Computed values

1. orthorhombic TeSe<sub>2</sub> (Fdd2, no. 43): vdW-DF-cx volume 26.9 A^3/atom
2. trigonal Zr<sub>3</sub>PtSe<sub>8</sub> (P-3m1, no. 164), 3 GPa: r2SCAN+D3(BJ) volume 22.7 A^3/atom
3. NaPt2Te3 (R-3m): PBEsol volume 27.2 A^3/atom
4. triclinic Au<sub>2</sub>SnGeAs<sub>2</sub> (P1, no. 1): PBEsol volume 22.9 A^3/atom
5. tetragonal Pt<sub>3</sub>Ag (P4/mmm, no. 123): BEEF-vdW volume 16.5 A^3/atom [experiment: Pt3Ag (Pm-3m): volume 14.83 Å³/atom (diffraction)]
6. tetragonal CuAu<sub>2</sub>Zn<sub>3</sub> (P4/mmm, no. 123): r2SCAN+rVV10 volume 14.4 A^3/atom
7. Hf3RuGa2 (P4/mmm): PBEsol volume 17.4 A^3/atom
8. triclinic AgZn<sub>2</sub>I<sub>5</sub> (P1, no. 1), 1.5 GPa: r2SCAN+D3(BJ)-ATM volume 32.8 A^3/atom
9. trigonal Si<sub>2</sub>GeSn (P3m1, no. 156), -2% biaxial strain parallel to (10-10): r²SCAN volume 23.4 A^3/atom
10. monoclinic Sn<sub>3</sub>SiGe<sub>3</sub>C<sub>3</sub> (Cm, no. 8): PBEsol volume 17.4 A^3/atom
11. Y2Sc2Se3S (Pm): r²SCAN volume 21.6 A^3/atom
12. monoclinic SrPbHgO<sub>2</sub>ICl (Cm, no. 8): r²SCAN volume 24.9 A^3/atom
13. CsHO (Cmc21): r2SCAN+D3(BJ) volume 18.1 A^3/atom
14. monoclinic Cd<sub>2</sub>VO<sub>4</sub> (C2/m, no. 12): HSE12 volume 13.1 A^3/atom
15. monoclinic CdHgZn<sub>2</sub>S<sub>4</sub> (Cm, no. 8), 2 GPa: LDA volume 20.9 A^3/atom
16. tetragonal MgHg<sub>3</sub>S<sub>4</sub> (I-42m, no. 121): r2SCAN0+SOC volume 24.5 A^3/atom
17. monoclinic Sr<sub>9</sub>PN<sub>5</sub> (Cm, no. 8): r²SCAN volume 23.3 A^3/atom
18. orthorhombic MnIr (Pmma, no. 51): HSE06 (remark: not the ground state; doubtful) volume 12.1 A^3/atom [experiment: MnIr (P4/mmm): volume 13.53 Å³/atom (diffraction)]
19. rhombohedral Ga<sub>5</sub>AlP<sub>2</sub>As<sub>4</sub> (R3, no. 146): MACE-MPA-0 (machine-learned potential) volume 22.7 A^3/atom
20. cubic VInF<sub>3</sub> (Pm-3m, no. 221), -3% biaxial strain parallel to (111): PET-OMat-S (machine-learned potential) volume 15.2 A^3/atom
21. cubic LiScAuAl (F-43m, no. 216): MACE-MPA-0 (machine-learned potential) volume 16.8 A^3/atom
22. monoclinic MgFe<sub>2</sub>O<sub>3</sub> (C2/m, no. 12), 4.5 GPa: r²SCAN (remark: not the ground state) volume 9.4 A^3/atom
23. rhombohedral SrCaS<sub>2</sub> (R-3m, no. 166): r2SCAN+SOC volume 25.3 A^3/atom
24. tetragonal BaRaSe<sub>2</sub> (P4/mmm, no. 123), 1:1 superlattice: GAM volume 40.5 A^3/atom